According to MACE-MPA-0 (machine-learned potential), La2CoIr5Rh4 (Immm) has a volume of 18 Å³/atom.

At the r²SCAN level, K2MgZrSe3S (Pm) shows a volume of 25 Å³/atom.

At the SevenNet-l3i5 (machine-learned potential) level, Al2Ga2N3P (Pm) shows a volume of 13 Å³/atom.

At the GGA-PBEsol level, Hf3ZrMo2Si4 (Amm2) shows a volume of 16 Å³/atom.

At the GGA-PBEsol level, RbIrPoO6 (P312) shows a volume of 18 Å³/atom.

According to r²SCAN, BaSr3Ni2Bi2O12 (P-4m2) has a volume of 13 Å³/atom.

At the MACE-MPA-0+D3(BJ) (machine-learned potential) level, K3Cl2I (P-3m1) shows a volume of 35 Å³/atom.

According to r2SCAN+SOC, Cs2AgCuBr6 (I4/mmm) has a volume of 32 Å³/atom.

At the PET-OMat-S+D3(BJ) (machine-learned potential) level, L12 Pd3Sn (Pm-3m) shows a volume of 16 Å³/atom. When it is measured, the volume is 15.71 Å³/atom (diffraction).

According to MEAM (force field), Mn6Fe2Co (Immm) has a volume of 12 Å³/atom.

According to GGA-PBEsol, Hg6TeS5 (P1) has a volume of 25 Å³/atom.

At the SevenNet-0 (machine-learned potential) level, BaSb2Ga2O7 (R32) shows a volume of 19 Å³/atom.

According to r²SCAN, MnCuFe3Al3 (Imm2) (remark: doubtful: it relaxed to a cell whose proportions differ from the given one's by over 8%) has a volume of 13 Å³/atom.

At the SevenNet-l3i5 (machine-learned potential) level, MnTe2 (Pa-3) shows a volume of 25 Å³/atom.

At the SevenNet-0 (machine-learned potential) level, Co2NiCu (P3m1) shows a volume of 11 Å³/atom.

According to r²SCAN, Mg8LaSb6 (R-3) has a volume of 28 Å³/atom.

According to rVV10, YHI2 (R3m) has a volume of 27 Å³/atom.

At the EAM (force field) level, Fe3Pd2Pt2Ni2 (Cm) shows a volume of 13 Å³/atom.

According to r²SCAN, Ru3CoAl4 (Fmmm) has a volume of 13 Å³/atom.

According to PET-OMAD-S (machine-learned potential), Al6PAs5 (Cm) has a volume of 22 Å³/atom.

According to GGA-PBEsol, V2CS (R-3m) has a volume of 11 Å³/atom.

According to r2SCAN+rVV10, Sr3CoC3PN2 (Pm) has a volume of 19 Å³/atom.

According to r²SCAN, Pd3AgAu4In4 (P3m1) has a volume of 18 Å³/atom.

According to PET-OMat-S (machine-learned potential), MoPt2Cu (Cmmm) has a volume of 15 Å³/atom.